Computed values

formula & space group & system & method & remark & result & expt. \\
\hline
ordered In$_{0.5}$Ga$_{0.5}$P$_{0.5}$As$_{0.5}$ & P3m1, #156 & -1.2% (0001) biaxial strain & GFN1-xTB (tight binding) & - & energy difference ΔE with respect to the unstrained lattice 2.706 meV atom⁻¹; mean biaxial stress (tension positive) -1.519 GPa & - \\
YSc$_{2}$Ga$_{3}$N$_{6}$ & P3m1, #156 & P = 9 GPa & PBEsol & - & cell volume per atom 10.4 Å^3/atom & - \\
VFe & Cmmm, #65 & - & PBE & - & calculated bandgap 0.00 eV & - \\
VAsBr & Cmmm, #65 & P = 1 GPa & r2SCAN & - & total magnetic moment per atom 0.09 μ_B/atom & - \\
Mg$_{2}$TiGeO$_{6}$ & R3, #146 & +3.6% equibiaxial strain in (0001), other strain components zero & MACE-MPA-0+D3(BJ) (machine-learned potential) & - & energy difference ΔE with respect to the unstrained lattice 35.02 meV atom⁻¹; mean biaxial stress (tension positive) 14.44 GPa & - \\
CuBiSCl$_{2}$ & Cmcm, #63 & -2% strain applied along the [010] axis & MACE-MPA-0 (machine-learned potential) & - & min. optical phonon freq. at Γ (imag. as negative) -46.42 cm^-1 & - \\
La$_{2}$Ag$_{3}$Cu$_{3}$Al$_{4}$ & Amm2, #38 & - & PET-OMAD-S (machine-learned potential) & - & heat of formation -0.33 eV/atom & - \\
Pb2SbNbO6 & Pmm2 & - & rVV10 & - & D$_{calc}$ 7.173 g/cc; mean distance to the closest neighbouring atom 2.075 Å; a-axis lattice constant 4.004 Å; unit-cell edge length b 8.085 Å; lattice constant c 5.186 Å; average of the 5 shortest interatomic distances from the Sb site 2.238 Å & - \\
2H-SnS$_{2}$ & - & -2.4% (0001) biaxial strain & GW (G0W0 from PBE) & - & calculated bandgap 2.23 eV & unstrained SnS2 (hexagonal, P-3m1): band gap = 2.3 eV \\
MoS$_{2}$ & - & free-standing 2D crystal, ε$_{biax}$ = +1.2% in plane & LDA & - & calculated smallest direct gap 1.551 eV & - \\
Ba$_{2}$CuTe$_{3}$ & P-6, #174 & - & PET-OMAD-S (machine-learned potential) & - & cell volume per atom 47.5 Å^3/atom & - \\
As2O3 & Pccn & - & PBE & - & calculated bandgap 2.96 eV & As2O3 (phase not stated): band gap = 4.0 eV (approximate value) \\
InBAlAs3 & Cm & - & PBE+D3(BJ) & - & heat of formation -0.06 eV/atom & - \\
Si$_{5}$C$_{3}$ & Pm, #6 & P = 6 GPa & PBEsol & - & density of states within about 0.2 eV of the Fermi energy 0.233 states/eV per atom & - \\
HfN & P6$_{3}$/mmc, #194 & - & PET-MAD-S 1.6 (machine-learned potential) & - & cell volume per atom 11.5 Å^3/atom & HfN (Fm-3m): volume = 11.53 Å³/atom (diffraction) \\
LiNO2 & Imm2 & - & PBEsol & without LO-TO splitting & ω$_{max}$(Γ) 1359 cm^-1 & - \\
InPb4Te5 & I4/mmm & -1% uniaxial strain along [100] & PBEsol & - & energy difference ΔE with respect to the unstrained lattice 0.442 meV atom⁻¹; uniaxial stress (+ tensile, − compressive) -0.448 GPa & - \\
α-CsCl & Pm-3m, #221 & - & PBE & - & cell volume per atom 37.1 Å^3/atom & volume = 34.84 Å³/atom (diffraction) \\
WV$_{3}$O$_{8}$ & Cmmm, #65 & - & optB88-vdW+U & - & highest spin magnetic moment among all atomic sites 1.747 Bohr magnetons & - \\
Sn$_{5}$Si$_{7}$ & Cm, #8 & - & PBEsol & - & D$_{calc}$ 4.290 g/cc; mean distance to the closest neighbouring atom 2.468 Å; a-axis lattice constant 13.70 Å; unit-cell edge length b 4.172 Å; lattice constant c 11.84 Å; ∠(a, c) of the conventional cell 115.3 deg & - \\
ScSbSe$_{2}$Te & R3m, #160 & +2.25% [1-100] uniaxial strain, lateral dimensions fixed & LDA & - & hole eff. mass (directional harmonic avg.) 0.351 m0; energy difference ΔE with respect to the unstrained lattice 3.609 meV atom⁻¹; uniaxial stress (+ tensile, − compressive) 1.950 GPa & - \\
PbBi$_{2}$HfO$_{6}$ & Pmm2, #25 & - & r2SCAN & - & calculated smallest direct gap 1.502 eV & - \\
ordered Sn$_{0.25}$Ge$_{0.25}$Si$_{0.5}$O$_{2}$ & P3, #143 & - & PBEsol & - & cell volume per atom 18.2 Å^3/atom & - \\
ordered Ta$_{0.4}$Nb$_{0.6}$N & Cm, #8 & - & PBE & - & a-axis lattice constant 12.64 Å; unit-cell edge length b 2.957 Å; lattice constant c 5.879 Å; D$_{calc}$ 10.79 g/cc; mean distance to the closest neighbouring atom 2.230 Å; ∠(a, c) of the conventional cell 95.55 deg & - \\